First-principles data

hexagonal MgBeBN in P6<sub>3</sub>/mmc
functional: DFT-r2SCAN
bulk modulus B<sub>0</sub>: 174 GPa

LaSn3P3 in C2/m
functional: DFT-HSE06
calculated electronic band gap: 0.00 eV

hexagonal Ag<sub>6</sub>ZnSi in P-6m2
functional: DFT-r2SCAN
orientationally averaged coefficient of linear thermal expansion α<sub>L</sub> at 300 K from fully quasiharmonic r²SCAN calculations: 34.5 ppm/°C
r²SCAN fraction of the positive part of CTE(300 K) compensated by modes with γ<sub>i</sub> < 0: 0.00 %
absolute deviation of the average CLTE at 300 K from 21 × 10⁻⁶/K, calculated with r²SCAN: 4.4 ppm/°C

monoclinic IrSiSe in P2<sub>1</sub>/c
functional: DFT-r2SCAN
G: 95 GPa
modulus of elasticity: 238 GPa

tetragonal MgSiN<sub>2</sub> in P4<sub>1</sub>2<sub>1</sub>2
functional: Boltzmann equation in r2SCAN+rVV10
off-diagonal share of the lattice thermal conductivity at 300 K from r2SCAN Boltzmann transport: 1.06 %
κ<sub>L</sub> anisotropy (max/min) at 300 K from the r²SCAN phonon BTE: 1.38
lowest directional κ<sub>L</sub> at 300 K (r2SCAN, phonon BTE): 32.01 W/(m·K)
mean fractional phonon linewidth at T = 300 K from r²SCAN Boltzmann transport calculations: 0.59 %
average lattice thermal conductivity at 300 K from the Boltzmann transport equation with r2SCAN: 36.07 W/(m·K)
average κ<sub>lat</sub> (r2SCAN+vdW, 300 K, grain size 20 nm): 8.4 W/(m·K)
expt.: MgSiN2 (Pna21): thermal conductivity = 23 W/(m K) (polycrystal, 300 K)

trigonal KAl<sub>2</sub>GeAs in P3m1
functional: r2SCAN+rVV10
G: 32 GPa
modulus of elasticity: 78 GPa

monoclinic W<sub>6</sub>O<sub>15</sub>N in Cm
functional: r2SCAN, for the best-conducting or the mean polarisation
lowest plasmon energy (best-conducting or mean polarization): 2.12 eV

monoclinic Ga<sub>2</sub>Se<sub>3</sub> in C2/m, temperature: 900, bands: hse06, carriers: holes, doping: 19
functional: r2SCAN's bands fitted to HSE06's (with spin-orbit coupling)
E<sub>g</sub> used (HSE06+SOC): 2.70 eV